First-principles data

Within PBEsol, GaCuHf [P-62m] is found to have an E_form of -0.4 eV per atom.
Within MACE-MPA-0 (machine-learned potential), Zr2Si [I4/mcm] (+1.5% uniaxial strain along [001]) is found to have a mean atomic volume of 19 Å³ per atom. As measured, unstrained Zr2Si (I4/mcm) has a volume of 19.39 Å³/atom (diffraction).
ZrPbSe₃ [Pnma] was studied in HSE06, where its computed band-gap energy equals 1.6 eV.
GeS [Pmma] was studied in RPA@r²SCAN, where its E_form equals -0.3 eV per atom. Measurements on GeS (orthorhombic, Pnma) find a formation enthalpy of -69 kJ/mol.
Within rMS-RPBEl, Cd₃Ti₅ [Cmmm] is found to have a N(E) within ~0.2 eV of EF of 1.106 states/eV per atom.
Al₅CuRu₄ [P4/mmm] (+1.5% uniaxial strain parallel to [100]) was studied in PBEsol, where its mean atomic volume equals 13 Å³ per atom.
Within LDA, TiSnBa₂O₆ [P4/mmm] (starting from the P4/mmm structure) is found to have an E_form of -3.1 eV per atom.
Within HSE06, Sn₆SSeTe₄ [Cm] (with the lattice vectors of Pb₆SSeTe₄) is found to have an average nearest-neighbor distance of 2.957 Å and a ⟨d⟩ from the Sn site to its 6 NNs of 3.210 Å.
Within r2SCAN, Ni₇Ge₂Si₂ [P3m1] (under 3 GPa) is found to have a N(E) within ~0.4 eV of EF of 0.491 states/eV per atom.
Al₄BaO₇ [C2/c] was studied in PBEsol, where its E_form equals -3.1 eV per atom.
K2MgIBr3 [Immm] (at 1.5 GPa) was studied in r2SCAN, where its optical absorption threshold at 10 per micron equals 5.555 eV, its spectral reflectance at 589 nm equals 8.197 %, its optical constant n at 589 nm equals 1.802, its Im(ñ) at 589 nm equals 0.000, its optical constant n at 193 nm equals 2.389 and its Im(ñ) at 193 nm equals 0.503.
Within HSE06, GeSi₅ [P2/c] is found to have an a of 5.476 Å, a length of lattice vector b of 5.475 Å, a cell parameter along the c axis of 8.657 Å, a density of 2.874 g cm⁻³, an average nearest-neighbor distance of 2.363 Å and a lattice angle β of the conventional cell of 108.4 degrees.
CaCu2O3 [Pmmn] (+3% uniaxial strain along [100]) was studied in r2SCAN, where its a equals 4.196 Å, its length of lattice vector b equals 9.861 Å, its cell parameter along the c axis equals 3.561 Å, its density equals 4.849 g cm⁻³, its average nearest-neighbor distance equals 1.920 Å and its shortest Cu nearest-neighbour distance equals 1.847 Å. In experiments on CaCu2O3 (orthorhombic buckled two-leg ladder, Pmmn), a = 9.949 Å (10 K, Pmmn setting, neutron powder diffraction, on the paper's own axes).
ZrHfCSi [R3m] was studied in PBEsol, where its mean atomic volume equals 15 Å³ per atom.
Within LDA, C₂₄H₁₄N₂O₂S₂ [P2₁/c] is found to have a mean atomic volume of 9 Å³ per atom. As measured, C24H14N2O2S2 (P21/c) has a volume of 10.27 Å³/atom (100 K, diffraction).
Within r2SCAN, InSb [P6₃/mmc] is found to have a computed band-gap energy of 0.0 eV. In experiments on InSb (sphalerite, F-43m), the band gap is 0.18 eV (at Γ).